DFT results

MeSO3H adsorbed on β-Si3N4(0001) with 6.0 F and 6.0 NH per nm², molecular adsorption, coverage 0.67 nm⁻²; r2SCAN+rVV10 (remark: not checked against measurements); adsorbate binding energy Eb (more negative = stronger binding) -0.73 eV
SiFI(ads) → SiF(ads) + I(ads) on NiSi(111) with mixed Ni/Si termination; harmonic transition-state theory on optB88-vdW//rev-vdW-DF2 (remark: the same calculation in rev-vdW-DF2 missed its lab check on barriers; the surface itself rearranges; an adsorbate has partly split; the saddle has no imaginary mode on a rigid slab; the saddle is mainly another motion than the bond's breaking); log10(kf/s⁻¹) at 200 °C 10.5; log10(kf/s⁻¹) at 300 °C 10.8; log10(kf/s⁻¹) at 400 °C 11.0
the gas-phase dissociative electron attachment e⁻ + GeCl4(PMe3) → GeCl3(PMe3)⁻ (as loosely held pieces) + Cl; r2SCAN-D4//ωB97X-D3(BJ) (remark: not checked against measurements); minimum energy thermochemically required for the reaction at 0 K 0.13 eV
NiAl (nickel monoaluminide) (Pm-3m), platinum diffusing by the vacancy mechanism, occupying the Al lattice site, associated with a missing Al atom; RPBE on r2SCAN geometries (remark: not checked against measurements; an upper bound; activation energies built on it missed their lab check); migration barrier in all three dimensions 2.03 eV; maximum saddle-point energy of the dopant-moving jumps, with the lowest dopant–vacancy pair as zero 0.98 eV
low-density amorphous structure of InGaZnO4 at 4.75 grams per cubic centimetre, In atom (bonded to 5 O; to 6 O without the defect; 2.64 Å from the defect) at an O vacancy (charge 0; the missing O was bonded to 2 In, 1 Ga and 1 Zn; nearest metals Ga at 2.0 Å, Zn at 2.5 Å, In at 2.6 Å, In at 2.9 Å and Zn at 3.3 Å); r2SCAN (remark: not checked against measurements; a learned potential made the glass; with the core hole its sign may differ); initial-state In 1s core-level binding energy shift relative to the In average in the defect-free film 0.04 eV; initial-state contribution to the In 1s binding energy shift, referenced to the same atom with no defect present 0.22 eV
gas-phase reaction SiEt4 → SiEt3 + Et; PBE0-D3(BJ); bond-breaking enthalpy at 298 K 350.9 kJ/mol; entropy of reaction, ΔS_rxn (T = 298 K, P = 1 bar) 210 J/(mol K)
SiH(ads) on the mixed Sc–Si termination of ScSi(010) (unit cell edges c < a < b); rev-vdW-DF2 (remark: this method missed its lab check; the program warned about an electronic state); formation energy referenced to gas-phase SiH4 and H2 -0.84 eV
MgSiO3 glass, reaction Mg-O + H2O → Mg-OH + H-O of one molecule with one Mg-O bond, at one 3.04 Å bond picked as typical, with the attacked Mg bonded to 5 O, and the leaving O to 2 Si at angles of 77° and 149° to the bond; r2SCAN+rVV10 (remark: barely checked against measurements; a learned potential made the glass; other bonds change too; probably about 0.2 eV too low, to judge by coupled cluster on molecules; the search is unsure in glasses with a metal; includes the molecule's move from another atom, where it may react more easily; the attacked bond doesn't fully break); E_act with respect to the molecule's most favorable state next to the bond 1.82 eV
nonpolar o-phase (Pbcn) ZrO2 (111) film with 4 layers of metal ions and vacuum on both sides, pristine surface, indexed using lattice parameters 5.0, 5.6 and 5.2 Å; r2SCAN+rVV10 (remark: not checked against measurements; the Pbcn crystal isn't quite a minimum; it may have no barrier to the lower form; only metastable); ECN of cation layer 1 from each surface, averaged over the two sides 4.9; ECN of cation layer 2 from each surface, averaged over the two sides 5.8
TiHCl(ads) → TiH(ads) + Cl(ads) on TiN(100) with mixed N/Ti termination; optB88-vdW//rev-vdW-DF2 (remark: the same calculation in rev-vdW-DF2 missed its lab check); barrier height from the adsorbed reactant to the transition state 1.55 eV
tetragonal (P42/nmc) Hf0.5Zr0.5O2 with Ta on 3.12% of the cation sites and N on 1.56% of the anion sites, stress-free, one quasi-random Zr16Hf15TaO63N cell; r2SCAN (remark: not checked against measurements); ε∞ (mean) 4.97
a-In–Ga–Zn–O with cation ratio In:Ga:Zn = 1:1:2, Zn atom (bonded to 4 O; 2.47 Å from the defect) at an O vacancy holding two H (charge +2; as one H on metal and a hydroxyl; the missing O was bonded to 1 In and 3 Zn; nearest metals Zn at 2.0 Å, Zn at 2.0 Å, In at 2.1 Å, Zn at 2.4 Å and Zn at 3.6 Å); r2SCAN (remark: such values missed their lab check; a learned potential made the glass); ⁶⁷Zn quadrupole coupling constant (C_Q) -10.9 MHz; quadrupolar asymmetry parameter ηQ 0.43
C in place of one N atom 2.4 Å below the N-terminated ε-TaN(10-11) surface; r2SCAN+rVV10 on rescaled rev-vdW-DF2 geometries (remark: the same calculation in rev-vdW-DF2 missed its lab check on pure metals; reference state: run without spin, though it may be magnetic); energy of segregation from the corresponding site 4.8 Å deep to this site (negative if favorable) -0.10 eV
V_O in a-In-Zn-O (In:Zn = 1:2), 156-atom model no. 5; r2SCAN (remark: a learned potential made the glass; not checked against measurements; the RPA puts such levels lower in energy; the neutral vacancy may ionise in a larger cell); trap depth below EC of the (+2/0) level, with the energetically preferred site taken for each charge -0.37 eV
bcc-Mo(110)/B1-HfN(001)/bcc-Mo(110) trilayer with 4 atomic layers of HfN, stacking sequence from the bottom, 7:5:7 surface-cell match, coherency strain at most 1.7%, relative azimuthal rotation of close-packed rows between neighbours 9° then 9°; PBEsol (remark: the same calculation in r2SCAN missed its lab check; an idealized interface); adhesion energy between the HfN and the upper Mo 2.65 J/m2
MnP-type palladium monosilicide, J ⟂ [1-10] within the (111) surface plane, single crystal, Fuchs-Sondheimer-type diffuse surfaces with p = 0; r2SCAN + a Boltzmann size-effect model (remark: not checked against measurements; its bulk resistivity comes from a calculation that missed its lab check); film resistivity ρ at t = 5 nm, T = 295 K 35.0 micro-ohm cm; film resistivity ρ at t = 10 nm, T = 295 K 25.5 micro-ohm cm; film resistivity ρ at t = 20 nm, T = 295 K 20.7 micro-ohm cm
gas-phase ion-pair formation e⁻ + ZrCpH → ZrCp⁺ + H⁻ + e⁻; PBE0-D3(BJ)//ωB97X-D3(BJ) (remark: not checked against measurements); minimum energy thermochemically required for the reaction at 0 K 7.89 eV
S-MgCuAl2; r2SCAN; cell length a 3.980 Å; b-axis lattice constant 9.2258 Å; cell length c 7.0678 Å; vs measured: a = 4.012, b = 9.265, c = 7.124 Å (diffraction, on the paper's own axes)
gas-phase reaction RhCp(CO)2 → RhCp(CO) + CO; a collision-limit estimate on ωB97M(2)//PBE0-D3(BJ) (remark: not checked against measurements; a ground state's spin is unsure); log10 of the upper-bound first-order rate constant (s⁻¹) in the high-pressure limit at 200 °C -7.9; log10 of the upper-bound first-order rate constant (s⁻¹) in the high-pressure limit at 300 °C -3.4; log10 of the upper-bound first-order rate constant (s⁻¹) in the high-pressure limit at 400 °C -0.2
tetragonal (P42/nmc) Hf0.5Zr0.5O2 with Al on 12.5% of the cation sites and Ta on 12.5% of the cation sites, stress-free, one quasi-random Hf12Zr12Al4Ta4O64 cell; r2SCAN+rVV10 (remark: the tetragonal cell is distorted, and is tetragonal only on average); theoretical density 8.006 g/cc; effective frequency of the polar lattice vibrations 284 cm⁻¹
Ga-Zn-O in the amorphous phase (Ga:Zn at. ratio 2:1), Ga atom (bonded to 5 O; 3.85 Å from the defect) at interstitial H (charge -1; as a hydroxyl; nearest metals Ga at 2.5 Å, Ga at 2.5 Å, Zn at 2.6 Å, Zn at 2.7 Å and Ga at 3.1 Å); r2SCAN (remark: such values missed their lab check; a learned potential made the glass; metals trap two of the electrons, and in HSE06 such forms are almost never as stable as charge +1; includes a lasting rearrangement of the glass); ⁷¹Ga C_Q 14.8 MHz; quadrupolar asymmetry parameter ηQ 0.73
reaction Rh(Cp)* + H* → Rh* + CpH* on Si-terminated MnP-type RhSi(011) (axes b < a < c); RPBE//rev-vdW-DF2 (remark: the path may rise further; only an estimate, as no saddle converged); activation energy Ea (reference: reactants adsorbed separately) 2.51 eV
electron-impact dissociative attachment of HCOOH gas forming HOCO and H⁻, parent molecule: formic acid; CCSD(T)//ωB97X-D3(BJ) (remark: not checked against measurements); minimum energy thermochemically required for the reaction at 0 K 3.53 eV
Be-doped wurtzite ZnO with Be on 25% of cation sites, no applied stress, one quasirandom Zn36Be12O48 supercell, single-domain homogeneous reversal by way of the h-BN-type structure; HSE06 on r2SCAN+rVV10 geometries (remark: not checked against measurements); switching barrier Eb 179.3 meV per formula unit
HfO2(-111) (monoclinic, clean surface), one impact of a neutral 35 eV Ar atom, incident along the normal, aimed at a point 0.1 Å from the middle of the widest gap between the top atoms, on a line that passes 0.30 Å from O 2.0 Å below the top and 1.78 Å from Hf 1.5 Å below the top, slab at 0 K; r2SCAN molecular dynamics (remark: one trajectory, not a mean); final kinetic energy of the remaining atoms after 222 fs 10.57 eV; ΔE_pot(t_end = 222 fs) 16.46 eV; dissipated energy E_diss from damping that mimics the surrounding solid (end of run, 222 fs) 3.93 eV
GaAs (gallium arsenide), diffusion of gallium-site germanium via gallium vacancies, path: the lowest for long-range travel, charge -2; HSE06; Em 2.33 eV
reaction MoCp2Cl2* + Al(CH3)3* → MoCp2Cl* + Al(CH3)3Cl* on Mo(110); harmonic transition-state theory on RPBE//rev-vdW-DF2 (remark: a pose with a barely broken bond is lower; the barrier may be far too high, as the path may not begin at the reactant's lowest pose; DFT didn't follow the whole path); common logarithm of the rate constant of the back reaction in s⁻¹ per site, at 300 °C and unit coverages -13.1
bare C54-TiSi2(001), reaction Si(nPr)(OMe)3 → C6H15O3Si* + H* (by C-H scission; Si(nPr)(OMe)3 = trimethoxy(propyl)silane), 1.57 nm² cell, gas at 10 Pa; transition-state theory on r2SCAN+rVV10 (remark: this method missed its lab check on sticking probabilities; a lower, reacted state exists; includes a rearrangement of the surface; the slab has a lower form; with estimated vibrations); Ea(from adsorbed state, 250 °C) in the Arrhenius rate law 1.24 eV; log10(ν / s⁻¹) of the reaction out of the adsorbed state at 250 °C 11.9; log10[k(250 °C)/s⁻¹] for the adsorbed precursor state reacting 0.0
Sc in place of Al at the Al3Sc(111) / TaN(0001) (WC-type, N-terminated) coincidence interface, interface supercell with 1:4 surface cells, twist 0°, TaN strain components -1.6% and -1.6%, 1 antisite atom per 0.87 nm²; RPBE (remark: the same calculation in r2SCAN missed its lab check; an idealized interface, with no sites tried inside the TaN; the conductor would break within itself first; the fracture surfaces are metastable); negative of the Rice–Wang embrittling potency for an antisite atom on the Al3Sc fracture surface 1.16 eV
adsorbed CH3C on the Co/Si-terminated (110) surface of CoSi2, periodic surface cell of 1.21 square nanometres; r2SCAN+rVV10//rev-vdW-DF2 (remark: not checked against measurements; the surface itself rearranges; a forced packing, past saturation; may include the slab's own magnetism); adsorbate formation energy averaged over the layer, 10.7 nm⁻², with chemical potentials set by CH4(g) and H2(g) 2.72 eV
NH2/H-terminated AlN(10-10), with one NH2 per surface Al and one H per surface N, reaction N-H* + N-AlMeCl* → (N)2AlCl* + CH4 (later ligand exchange; following N-H* + AlMe2Cl → N-AlMeCl* + CH4; the grafted Al is bonded to one N and one NH2 of the surface), 0.93 nm² simulation cell; ωB97M-V//r2SCAN+rVV10 (remark: r2SCAN+rVV10 missed its lab check on barriers; may be largely strain); ΔE‡ 1.85 eV; reverse activation barrier measured from the adsorbed final state 1.33 eV
gas-phase reaction B(nBu)Cl2 → BHCl2 + C4H8, C4H8: 1-butene; transition-state theory on CCSD(T)//PBE0-D3(BJ) (remark: not checked against measurements); log10 k∞ (s⁻¹) at 200 °C -5.0; log10 k∞ (s⁻¹) at 300 °C -1.9; log10 k∞ (s⁻¹) at 400 °C 0.3